{"compound": "ZrCuSiAs", "space_group": "P4/nmm", "system": "-2% biaxial strain in the (001) plane", "method": "PET-OMAD-S (machine-learned potential)", "volume [Å³/atom]": 15}
{"compound": "tungsten disulfide", "system": "ultrathin sheet, -2% biaxial strain in its plane", "method": "DFT (PBEsol)", "minimum optical phonon frequency ω_min at the Γ point (imaginary modes negative) [cm^-1]": 301.3}
{"compound": "ZnLiPSe4", "space_group": "I-4, No. 82", "method": "DFT (PBEsol)", "computed energy gap [eV]": 1.6}
{"compound": "PtRu", "space_group": "P-6m2, No. 187", "system": "-3% biaxial strain in the (11-20) plane", "method": "DFT (PBEsol)", "computed energy gap [eV]": 0.0}
{"compound": "Zn5CdS6", "space_group": "P3m1, No. 156", "system": "+1% biaxial strain in the (0001) plane", "method": "HSE06@PBE", "computed energy gap [eV]": 2.5}
{"compound": "Cd2Zn3Te5", "space_group": "R3m", "method": "DFT (LDA)", "volume [Å³/atom]": 30}
{"compound": "ordered Ga2Se0.5Te2.5", "space_group": "Cm, No. 8", "system": "at 4 GPa", "method": "r²SCAN+D3(BJ)", "volume [Å³/atom]": 25}
{"compound": "Ta2Hf3Se8Te2", "space_group": "P3m1, No. 156", "system": "at 2 GPa", "method": "PBE+D3(BJ)", "volume [Å³/atom]": 23}
{"compound": "ordered In0.5Ga0.5As0.5Sb0.5", "space_group": "P3m1, No. 156", "method": "DFT (PBEsol)", "unit cell dimension a [Å]": 4.298, "c-axis length [Å]": 7.087, "ρ_calc [g cm⁻³]": 5.582, "average distance from each atom to its closest neighbor [Å]": 2.552, "d_min(Sb–first shell) [Å]": 2.641, "longest Sb–neighbour distance in the first coordination sphere [Å]": 2.825}
{"compound": "Li2GaAlO4", "space_group": "C2/m", "system": "-1.5% biaxial strain in the (010) plane", "method": "DFT (PBEsol)", "volume [Å³/atom]": 8}
{"compound": "HfSnS4", "space_group": "Cmmm, No. 65", "method": "DFT (PBEsol)", "volume [Å³/atom]": 22}
{"compound": "SnZr3Ba4O12", "space_group": "P4/mmm, No. 123", "method": "DFT (r2SCAN)", "volume [Å³/atom]": 15}
{"compound": "In2GaAlO6", "space_group": "P-6m2", "system": "-1% biaxial strain in the (11-20) plane", "method": "DFT (LDA)", "remark": "doubtful", "m_h* (harmonic average over directions) [m0]": 1.781}
{"compound": "wurtzite beryllium selenide", "space_group": "P6_3mc, No. 186", "system": "-1.5% biaxial strain in the (0001) plane", "method": "DFT (PBEsol)", "strain perpendicular to the (0001) plane [%]": 0.537}
{"compound": "CuCdO2", "space_group": "P2_1/m, No. 11", "method": "PBE+D3(BJ)", "electronic density of states near the Fermi level (within about 0.2 eV) [states/eV per atom]": 0.194}
{"compound": "Cd4S2SeTe", "space_group": "Pmmm", "method": "DFT (PBEsol)", "unit cell dimension a [Å]": 3.946, "lattice parameter b [Å]": 5.633, "c-axis length [Å]": 7.970, "ρ_calc [g cm⁻³]": 6.753, "average distance from each atom to its closest neighbor [Å]": 2.761}
{"compound": "NbWS2Se2", "space_group": "P-6m2", "system": "at 0.5 GPa", "method": "rVV10", "electronic density of states near the Fermi level (within about 0.2 eV) [states/eV per atom]": 0.489}
{"compound": "TaO2H", "space_group": "P4_2/mmc, No. 131", "system": "at 4.5 GPa", "method": "DFT (PBE)", "volume [Å³/atom]": 14}
{"compound": "nickel germanate", "space_group": "Fd-3m, No. 227", "method": "DFT (PBE)", "CBM effective mass [m0]": 0.81}
{"compound": "ordered CdSn0.5Ge0.5O3", "space_group": "R3, No. 146", "method": "DFT (PBE)", "m_h* (harmonic average over directions) [m0]": 2.064}
{"compound": "Heusler MnCo2Si", "space_group": "Fm-3m, No. 225", "method": "DFT (LDA)", "magnetic moment [μB/atom]": 1.2, "lab value": "saturation moment per atom = 1.225 μB"}
{"compound": "HgNi4Fe3", "space_group": "Pmmm, No. 47", "system": "+0.8% biaxial strain in the (001) plane", "method": "DFT (PBE)", "magnetic moment [μB/atom]": 1.3}
{"compound": "PbTiCa2O6", "space_group": "P4/mmm, No. 123", "method": "SevenNet-0 (machine-learned potential)", "E_f [eV per atom]": -2.3}
{"compound": "tin diselenide", "system": "ultrathin sheet, +6% biaxial strain in its plane", "method": "DFT (PBE)", "computed energy gap [eV]": 0.8}
{"compound": "CuPt-ordered Ga2PAs", "space_group": "R3m", "method": "DFT (PBEsol)", "minimum optical phonon frequency ω_min at the Γ point (imaginary modes negative) [cm^-1]": 67.39}
{"compound": "Mn3CoCu2Al6", "space_group": "P4/mmm", "method": "SevenNet-0 (machine-learned potential)", "volume [Å³/atom]": 13}
{"compound": "ordered Sn0.125Si0.875", "space_group": "P-43m, No. 215", "system": "on the lattice of GeSi7", "method": "DFT (r2SCAN)", "ν_VRH": 0.269, "longitudinal wave speed c_L in a polycrystal [km/s]": 7.781, "transverse elastic wave velocity in the polycrystal [km/s]": 4.377, "Θ_D (elastic) [K]": 530.6}
{"compound": "GeSi2", "space_group": "C2/m, No. 12", "system": "+3.6% uniaxial strain along [100], other dimensions held", "method": "TPSS", "elastic strain energy [meV/atom]": 14.33, "uniaxial stress (+ tensile, − compressive) [GPa]": 5.837}
{"compound": "NaBaIn3P4", "space_group": "P-43m", "method": "PBE+D4", "remark": "doubtful", "longitudinal wave speed c_L in a polycrystal [km/s]": 3.472, "transverse elastic wave velocity in the polycrystal [km/s]": 0.927, "Θ_D (elastic) [K]": 102.3}
{"compound": "ordered Mg0.75Zn0.25S", "space_group": "C2/m, No. 12", "method": "DFT (r2SCAN)", "volume [Å³/atom]": 17}
{"compound": "Na2HgO2", "space_group": "I4/mmm", "system": "+0.8% biaxial strain in the (001) plane", "method": "DFT (PBE)", "unit cell dimension a [Å]": 3.495, "c-axis length [Å]": 13.48, "ρ_calc [g cm⁻³]": 5.618, "average distance from each atom to its closest neighbor [Å]": 2.146, "d_min(Hg–first shell) [Å]": 2.010, "longest Hg–neighbour distance in the first coordination sphere [Å]": 2.010, "lab value": "unstrained Na2HgO2 (I4/mmm): a = 3.42 Å"}
{"compound": "Cd6S3Se2Te", "space_group": "Cm, No. 8", "system": "-0.5% uniaxial strain along [100]", "method": "PBEsol+D3(BJ)", "computed smallest direct gap [eV]": 0.388}